With GGA-PBEsol, we obtain for Zr₂YN₃ (space group I4/mmm, tetragonal) a rigidity modulus of 161 GPa and an E-modulus of 392 GPa.
With r2SCAN meta-GGA, we obtain for Ni₄Fe₅ (space group I4/mmm, tetragonal) a rigidity modulus of 72 GPa and an E-modulus of 193 GPa.
With r2SCAN meta-GGA, we obtain for AgBS₂ (space group I-42d, tetragonal) a rigidity modulus of 27 GPa and an E-modulus of 73 GPa.
Calculations on Ga₂Se₅ (space group C2/m, monoclinic) with r2SCAN+D4 yield a rigidity modulus of 15 GPa and an E-modulus of 36 GPa.
With r2SCAN+rVV10, we obtain for ScNdI₃ (space group C2/m, monoclinic) a rigidity modulus of 8 GPa and an E-modulus of 21 GPa.
Calculations on GaAl3N4 (space group Cm) with r2SCAN meta-GGA yield a rigidity modulus of 127 GPa and an E-modulus of 317 GPa.
Calculations on Mn₃Ti₂Ge (space group P6₃/mmc, hexagonal) with r2SCAN meta-GGA yield a rigidity modulus of 92 GPa and an E-modulus of 209 GPa.
With r2SCAN+rVV10, we obtain for Ga₅As₃S₃ (space group Pmm2, orthorhombic) a rigidity modulus of 31 GPa and an E-modulus of 77 GPa.
Calculations on V₄Ca₃SrO₁₂ (space group Pm, monoclinic) with r2SCAN+U+rVV10 yield a rigidity modulus of 98 GPa and an E-modulus of 249 GPa.
With r2SCAN meta-GGA, we obtain for ZnAg₃Sm₄ (space group P4/mmm, tetragonal) a rigidity modulus of 28 GPa and an E-modulus of 73 GPa.
With r2SCAN meta-GGA, we obtain for ordered Ge₀.₅Si₀.₅S₂ (space group I-4, tetragonal) a rigidity modulus of 19 GPa and an E-modulus of 46 GPa.
Calculations on Sc₆Sb₅Te (space group P4/mmm, tetragonal) with r2SCAN meta-GGA yield a rigidity modulus of 42 GPa and an E-modulus of 105 GPa.
Calculations on Sb₂OSeS (space group C2/m, monoclinic) with r2SCAN+rVV10 yield a rigidity modulus of 20 GPa and an E-modulus of 50 GPa.
Calculations on ZrHfSeS₅ (space group Pm, monoclinic) with r2SCAN meta-GGA yield a rigidity modulus of 18 GPa and an E-modulus of 46 GPa.
Calculations on Pd₂Ti₃ (space group P4/mmm, tetragonal) with r2SCAN meta-GGA yield a rigidity modulus of 56 GPa and an E-modulus of 149 GPa.
Calculations on Ti₅CN₄ (space group R-3m, rhombohedral) with r2SCAN+rVV10 yield a rigidity modulus of 208 GPa and an E-modulus of 506 GPa. Experimentally, Ti5CN4 (alloy, Fm-3m) has a Young's modulus of 451 GPa (298 K, sound velocity).